Calculated properties

Ni2SbTe3 [P-3m1, #164], Ga-on-Ni substitution (next to 6 Te), site fraction 1/12 by OFR2 (remark: doubtful: it includes the strain energy of another functional's geometry) => ΔE_sub 0.37 eV
stannite Cu2HgSnSe4 [I-42m] by SOGGA => V/N 23.9 Å³/atom [experiment: volume 24.25 Å³/atom (diffraction)]
SrLu2F8 [C2/m, #12] by DFT (PBEsol) => median of the optical transition energies 12.20 eV
Zr2Zn3 [P4/mbm, #127] by DFT (LDA) => DOS near E_F (about ±0.2 eV) 0.399 states/eV per atom
Pt3CuAl2 [P4/mmm], Ag substituting for Cu, 1 in 4 by r²SCAN+SOC => ΔE_sub 0.43 eV
NiPt3O8 [P-3m1, #164] by vdW-DF-C09 => formation energy referenced to the P-3m1 phases of NiO2 and PtO2 17.76 meV atom⁻¹
(11-20)-oriented AlGaN2 surface [P3m1, #156], thickness t = 7.9 Å by WC (remark: doubtful: it includes the strain energy of another functional's geometry) => surface energy γ 2.27 J m⁻²
Mg2ZrTiO6 [P21/c, #14] by rSCAN (remark: doubtful: it includes the strain energy of another functional's geometry) => formation energy referenced to the Pnma phases of MgTiO3 and MgZrO3 13.16 meV atom⁻¹
CaAl3Ge [P1, #1], As-on-Ge substitution, 11.1% As-doped by DFT (PBEsol) => lattice parameter a 4.188 Å, b 4.305 Å, cell parameter along the c axis 6.281 Å, average of the 5 shortest interatomic distances from the doping site 2.683 Å, relative change in volume per atom 0.094 %
SrMgAgAl2 [Imm2, #44], neutral Mg on the Sr site, 25-atom supercell, referenced to the pure elements by hybrid DFT (HSE06) (remark: doubtful: it includes the strain energy of another functional's geometry) => formation energy E_f 1.64 eV
Sc3Rh4Ga [R-3m, #166], neutral vacant Ga site, 32 atoms/cell by r²SCAN+SOC => DOS near E_F (about ±0.4 eV) 0.306 states/eV per atom
(110)-oriented Ti2NbRh3 surface [P4/mmm, #123], thickness t = 4.1 Å by hybrid DFT (HSE06) => DOS near E_F (about ±0.2 eV) 0.804 states/eV per atom
BaSrRh6Zn4 [P6/mmm, #191] by DFT (r2SCAN) => Debye characteristic temperature from elastic data 309.3 K
(110)-oriented LiTiSi2O6 pyroxene surface, thickness t = 12.6 Å by HSEsol => EA 2.86 eV
Ca3Zn [Cmcm, #63], neutral vacant Ca site (6-fold site), supercell of 24 atoms, under calcium-rich conditions by PET-OMat-S (machine-learned potential) => formation energy E_f 1.16 eV
Cu2ZnGeTe4 [I-4, #82], Na-on-Cu substitution (site 2 of 2), site fraction 1/8 by PBE0+SOC (remark: doubtful) => calculated largest gap near E_F 1.240 eV
Cu2HgSnTe4 [I-42m, #121], Cr-on-Hg substitution, site fraction 1/4 by hybrid DFT (HSE06) => ΔE_sub 0.27 eV
Ga5AlP4As2 [Pm, #6], Sb-on-P substitution (site 1 of 4), site fraction 1/8 by vdW-DF3-opt2 (remark: doubtful: it includes the strain energy of another functional's geometry) => ΔE_sub 0.92 eV
ScAs, slab model of the (001) surface, around 14 angstroms thick, outermost scandium swapped out for yttrium by N12-SX => DOS near E_F (about ±0.2 eV) 0.076 states/eV per atom
(100)-oriented SrPd2GaSi surface [P4/nmm, #129], thickness t = 4.3 Å by hybrid DFT (HSE06) (remark: doubtful: it includes the strain energy of another functional's geometry) => surface energy γ 0.89 J m⁻²
Al5As2Sb3 [R3m, #160] by DFT (PBEsol) => formation enthalpy -0.21 eV atom⁻¹
Fe2Co2Al7 [C2/m] by DFT (PBEsol) => lattice parameter a 6.106 Å, b 7.385 Å, cell parameter along the c axis 6.438 Å
Mg2Zn4S3Se3 [Pm, #6], neutral Zn interstitial, 24-atom supercell, referenced to the pure elements by optB88-vdW (remark: doubtful: it includes the strain energy of another functional's geometry) => formation energy E_f 3.08 eV
Mg5CuO6 [C2/m, #12], Fe-on-Cu substitution, site fraction 1/4 by hybrid DFT (HSE06) (remark: doubtful: it includes the strain energy of another functional's geometry) => ΔE_sub -1.36 eV